DFT results

PBEsol+DMFT run on Pb₂WTiO₆ (C2/m) finished: largest local d moment surviving at long times in the paramagnet = 0.125 μ_B, largest instantaneous d-shell magnetic moment = 1.308 μ_B, quasiparticle mass renormalisation = 1.074
r²SCAN run on La₂NiAl₄Ge₂ (I4/mmm), biaxially strained by +2.4% in the (100) plane finished: cell length c = 20.45 Å, mass per unit volume = 5.231 g/cm³, average nearest-neighbor distance = 2.692 Å, shortest bond length from La to its first coordination sphere = 3.091 Å, maximum first-shell bond length around lanthanum = 3.361 Å, strain along the (100) plane normal = -1.387 %
SCAN+rVV10 run on orthorhombic WP, applied [001]–[100] shear of +1.8% finished: near-Fermi-level density of states (DOS, window half-width ≈ 0.2 eV) = 0.356 states/eV per atom
SevenNet-l3i5 (machine-learned potential) run on Ca₂LaScCu₂Se₆ (Pm) finished: E_form = -1.47 eV/atom
RPA@r²SCAN run on Mo2WAl (P4/mmm) finished: E_form = 0.03 eV/atom
PBEsol run on Ta₂Nb₃Pt (Cmmm) finished: near-Fermi-level density of states (DOS, window half-width ≈ 0.2 eV) = 0.818 states/eV per atom, isotropic shear modulus μ (Hill approximation) = 73.77 GPa, Young's modulus E in the Hill approximation = 198.6 GPa, VRH Poisson's ratio = 0.346, longitudinal acoustic velocity (polycrystalline average) = 4.804 km s⁻¹, v_t (polycrystal) = 2.332 km s⁻¹
LDA run on YbPt (Pm3̄m) finished: near-Fermi-level density of states (DOS, window half-width ≈ 0.2 eV) = 8.788 states/eV per atom, average electron speed at the Fermi level = 0.360 10⁵ m/s
HSE06 run on Ba3V2O8 (R-3m), +2% biaxial strain in the (0001) plane finished: cell length a = 5.925 Å, cell length c = 20.97 Å, mass per unit volume = 5.016 g/cm³, average nearest-neighbor distance = 1.918 Å, shortest bond length from V to its first coordination sphere = 1.683 Å, maximum first-shell bond length around vanadium = 1.715 Å [observed: unstrained Ba3V2O8 (R-3m): density 5.14 g/cm³; unstrained Ba3V2O8 (Sr3(PO4)2 type, R-3m): a = 5.762, c = 21.29 Å (single crystal, X-ray diffraction)]
rVV10 run on C₁₆H₂Br₂F₁₀N₄ (P1̄), at 6 GPa finished: harmonic average of the effective mass of holes over crystal directions = 2.411 m0
MACE-MPA-0 (machine-learned potential) run on CoPd₅Ni₆ (Pmm2) finished: incompressibility = 176 GPa
OFR2 run on Ti₄FeAu (P4/mmm) (remark: doubtful: it includes the strain energy of another functional's geometry) finished: E_form = -0.31 eV/atom
r²SCAN run on Fe₄CoSn₂ (R3̄m) finished: near-Fermi-level density of states (DOS, window half-width ≈ 0.2 eV) = 0.437 states/eV per atom, spin polarisation near the Fermi level = -33.39 %, maximum spin magnetic moment on a single atom = 2.839 μ_B
HSE06 run on ZrNi₂Si₂ (I4/mmm), biaxially strained by -2% in the (100) plane finished: mean atomic volume = 13.2 A^3/atom [observed: unstrained ZrNi2Si2 (I4/mmm): volume 13.61 Å³/atom (diffraction)]
r²SCAN+D3(BJ) run on fluorite-type GeO₂ (remark: doubtful) finished: calculated band gap E_g = 0.17 eV [observed: GeO2 (rutile, P42/mnm): band gap 4.68 eV]
mTASK run on Ba₂TlNbO₆ (C2/m) finished: calculated direct gap E_g,dir = 3.190 eV
HISS run on Ag₂AuSb₄ (C2/m) finished: near-Fermi-level density of states (DOS, window half-width ≈ 0.2 eV) = 0.420 states/eV per atom